VNbO4 (I-4m2, tetragonal), alternating spin-up and spin-down (001) planes | DFT (PBEsol) | V/N: 11.9 Å^3/atom
Hf2WMo2C5 (R-3m, rhombohedral), -3% isotropic strain within the (0001) plane | DFT (PBEsol) | V/N: 10.6 Å^3/atom
SnSi4C5 (R3m) | PET-OMAD-S+D3(BJ) (machine-learned potential) | V/N: 11.2 Å^3/atom
LaRu3Si2 (P6/mmm, hexagonal), under 12 GPa | r2SCAN meta-GGA (remark: doubtful: it relaxed to a cell whose proportions differ from the given one's by over 8%) | V/N: 15.8 Å^3/atom [observed: LaRu3Si2 (P63/m) at ambient pressure: volume = 16.55 Å³/atom (diffraction)]
NbN (niobium(III) nitride) (P63mc, hexagonal) | DFT (PBE) | V/N: 13.2 Å^3/atom [observed: NbN (Fm-3m): volume = 10.52 Å³/atom (diffraction)]
Ba2SiGeF12 (C2/m) | PET-MAD-S 1.6 (machine-learned potential) | V/N: 13.5 Å^3/atom
W3Ge2Si4 (Cm, monoclinic), under 4 GPa | PET-OMAD-S (machine-learned potential) | V/N: 13.6 Å^3/atom
LiAu7O4 (C2/m, monoclinic) | r2SCAN meta-GGA | V/N: 16.9 Å^3/atom